According to PET-MAD-S 1.6 (machine-learned potential), GaAl3InCuO8 in R3m, #160 ((0001) plane strained biaxially by -1%) has a mean atomic volume of 10.0 Å³ per atom.
At the HSE06+D3(BJ) level, PtSeTe in P-3m1, #164 (-2.25% axial strain in the [1-100] direction) shows a mean atomic volume of 20.8 Å³ per atom.
At the DFT-PBEsol level, Cd3ZnSe4 in P-43m shows a mean atomic volume of 26.6 Å³ per atom.
According to DFT-PBEsol, Hf3SiO8 in Immm has a mean atomic volume of 11.2 Å³ per atom.
At the r²SCAN+rVV10 level, wolframite-type WMgO4 ((001) plane strained biaxially by +0.8%) shows a mean atomic volume of 10.9 Å³ per atom. As measured, unstrained WMgO4 (P2/c) has a volume of 10.98 Å³/atom (diffraction).
According to MACE-MPA-0 (machine-learned potential), CuTi2 in Fmmm, #69 has a mean atomic volume of 15.3 Å³ per atom.
According to HSE12s, Pt3Ti3GeSi2 in Imm2, #44 has a mean atomic volume of 16.8 Å³ per atom.
At the DFT-r2SCAN level, HfZnAs2 in R-3m, #166 shows a mean atomic volume of 19.7 Å³ per atom.
According to SCAN+rVV10, AlNiMo in P-6m2, #187 has a mean atomic volume of 13.3 Å³ per atom.
According to MACE-MPA-0 (machine-learned potential), Ga6N2P3As in P3m1, #156 has a mean atomic volume of 18.1 Å³ per atom.
According to DFT (LDA), TiK2F4Cl2 in C2/m, #12 has a mean atomic volume of 17.2 Å³ per atom.
At the PET-OMAD-S (machine-learned potential) level, PdSi2 in Fm-3m, #225 shows a mean atomic volume of 15.9 Å³ per atom.